Formula  Symmetry  System  Theory  V/N [A^3/atom]  observed
monoclinic CN5Ta6  P2/m  -  DFT-PBEsol  10.6  -
orthorhombic AuInO  Cmme  -  PET-MAD-S 1.6 (machine-learned potential)  20.2  -
hexagonal Br5Mg4P  P-62m  -  DFT (r2SCAN)  28.2  -
rhombohedral Hf3Mo3Sn2  R32  (11-20) plane strained biaxially by +2.4%  DFT-PBEsol  18.7  -
rhombohedral NbO6Sc2Sr  R32  3 GPa  DFT-PBE  12.8  -
monoclinic Ge3N8Si2Sn  Pm  uniaxial strain ε = -0.5% along [100]  MACE-MPA-0 (machine-learned potential)  12.5  -
LuIn3  Pm-3m  -  MACE-MPA-0 (machine-learned potential)  24.3  volume 23.59 Å³/atom (diffraction)
orthorhombic GeO4Ti  Cmmm  -  rigid-ion Morse (force field)  9.9  -
orthorhombic Co5Fe6Ni  Cmmm  (100) plane strained biaxially by +1%  EAM (force field)  11.4  -
hexagonal magnesium silicon nitride  P-6m2  -  DFT (LDA)  12.5  -
rhombohedral ordered Ge0.25Si0.75  R3m  (0001) plane strained biaxially by -1.5%  GFN1-xTB (tight binding)  22.1  -
SbNbS4  P-6m2  -  DFT (LDA)  19.4  -
orthorhombic GeIrNb  Pnma  (001) plane strained biaxially by +1.5%  DFT-PBE  16.1  unstrained GeIrNb (Pnma): volume 15.52 Å³/atom (diffraction)
CoO2Pd delafossite  -  -  DFT-PBE  10.5  -
L12 Pd3Ti  Pm-3m  -  r2SCAN+rVV10  14.7  volume 13.94 Å³/atom (diffraction)
cubic sodium tetrathioarsenate  P-43m  -  DFT (r2SCAN)  40.0  -